Calculated properties

tetragonal ZnSr₂Te₂F₂ (P4̄m2) was studied in HSE06, where its calculated Eg equals 2.65 eV.
triclinic AuRbSe₂O₈ (P1̄) was studied in PBEsol, where its Hill shear modulus equals 5.45 GPa, its Young's modulus (Voigt–Reuss–Hill average) equals 14.29 GPa, its highest Γ-point phonon frequency of the simulation cell equals 942.9 1/cm, its Hill-averaged Poisson ratio equals 0.310, its speed of sound (longitudinal, polycrystalline) equals 2.050 km/s and its transverse elastic wave velocity in the polycrystal equals 1.075 km/s.
Zn6S2Se3Te (P3m1) was studied in r2SCAN (remark: without LO-TO splitting), where its ω_max(Γ) equals 331 1/cm.
Within PBEsol, CaSc2Pd3 (P4/mmm) (on the lattice of CaSc2Ni3) is found to have a calculated Eg of 0.00 eV.
Within optB88-vdW, LaOBr (P4/nmm) is found to have a calculated Eg of 3.72 eV. In the lab, LaOBr (P4/nmm) shows a band gap of 5.35 eV (powder, diffuse reflectance).
Within r2SCAN+D4, orthorhombic SiO₂ (Ibam) ([100] axis strained uniaxially by -3.6%) is found to have an average high-frequency dielectric constant of 2.398 and a long-wavelength refractive index n∞ averaged over polarisation directions of 1.549. When unstrained SiO2 (amorphous) is measured, the electronic permittivity is 2.15 (high-frequency dielectric constant) and the refractive index is 1.458 (visible).
monoclinic AlCu₂Mg (C2/m) was studied in PBEsol, where its atomic volume equals 13.7 A^3/atom.
GaS (R-3m) (+1.5% shear strain between [11-20] and [0001]) was studied in rVV10, where its calculated Eg^dir equals 1.016 eV. When GaS (3-layer polytype, R-3m) is measured, the band gap is 2.55 eV (film, room-temperature photoluminescence).